SevenNet-l3i5+D3(BJ) (machine-learned potential) gives RbLiIBr (#160) (remark: without LO-TO splitting) a highest phonon wavenumber at q = 0 (without LO–TO splitting) of 233 cm-1.

PET-OMat-S (machine-learned potential) gives a sheet of InGaSe2 (+2.4% biaxial strain in its plane) (remark: without LO-TO splitting) a highest phonon wavenumber at q = 0 (without LO–TO splitting) of 243 cm-1.

DFT-PBE gives TiCoNi₂Al₂ intermetallic (#156) (under biaxial strain of +1% in the (0001) plane) a unit-cell edge length a of 4.150 Å, a c-axis lattice parameter of 5.072 Å, a density of 6.106 g/cc, an average nearest-neighbour interatomic distance of 2.514 Å, a min. Al–1NN distance of 2.520 Å and a longest Al bond length in the first coordination shell of 2.962 Å.

DFT-PBE gives Ru2CoCu (Pmmm) (-1.5% biaxial strain in the (001) plane) (remark: doubtful) a density of electronic states g(E) within roughly 0.2 eV on either side of the Fermi level of 1.373 states/eV per atom and an average electron speed at the Fermi level of 2.999 10⁵ m/s.

DFT-r2SCAN gives Zn₂Cd₄SeTe₅ (#25) (under biaxial strain of +2.4% in the (010) plane) an average electron effective mass of 0.09 m0.

DFT-PBEsol predicts that Sb₂SeTe₂ (#12) ((001) in-plane biaxial strain of +1.5%, no out-of-plane cell relaxation) (remark: doubtful: the gap is so narrow that the bands may be crossed or inverted) has a calculated smallest direct gap of 0.076 eV. When unstrained Sb2SeTe2 (alloy, R-3m) is measured, the band gap is 0.42 eV (98 K, FTIR).

DFT (LDA) predicts that Au (Fm-3m) (+1.6% biaxial strain in the (001) plane) has a calculated bandgap energy of 0.00 eV. In the lab, unstrained Au (Fm-3m) shows a band gap of 0 eV (a metal, no gap).

LDA (VWN) predicts that Ta₄RuS₈ (tantalum ruthenium sulfide) (#164) (under biaxial strain of +3% in the (0001) plane) has a density of electronic states g(E) within roughly 0.4 eV on either side of the Fermi level of 0.486 states/eV per atom.

PBE0@PBE predicts that Ca₃AsI₃ perovskite has a calculated bandgap energy of 2.86 eV.

DFT-PBE predicts that Pd (uniaxially strained by +0.5% along [111]) has a density of electronic states g(E) within roughly 0.2 eV on either side of the Fermi level of 2.251 states/eV per atom, an average electron speed at the Fermi level of 2.739 10⁵ m/s, an E(ε) − E(0) of 0.193 meV atom⁻¹ and a longitudinal stress in uniaxial tension (+) or compression (−) of 0.811 GPa.

DFT-PBE predicts that Sc₃PbC (scandium lead carbide) (#221) has a bulk modulus B0 of 97 GPa.

PET-OMAD-S (machine-learned potential) gives In₆Se₇ (indium selenide) (#11) (under biaxial strain of +2.4% in the (001) plane) an E(ε) − E(0) of 5.767 meV atom⁻¹ and an average in-plane stress (tensile positive) of 1.448 GPa.

PBE+D3(BJ) gives trigonal Se (P3221) (-0.75% uniaxial strain along [11-20]) a mh* (harmonic average over directions) of 0.233 m0, an E(ε) − E(0) of 0.120 meV atom⁻¹ and a longitudinal stress in uniaxial tension (+) or compression (−) of -0.173 GPa. When unstrained Se (trigonal, P3121) is measured, the hole mass is 1.4 m_e (density-of-states).

revPBE predicts that Sr2CoMnO5 (P4/mmm) has an atomic volume of 13.0 A^3/atom.

SevenNet-l3i5+D3(BJ) (machine-learned potential) predicts that NaSi (sodium silicide) (#15) has an atomic volume of 21.6 A^3/atom. Experimentally, NaSi (C2/c) has a volume of 24.23 Å³/atom (293 K, diffraction).

DFT (LDA) predicts that Cu₂TlGaS₄ (copper thallium gallium sulfide) (#82) has an atomic volume of 19.5 A^3/atom.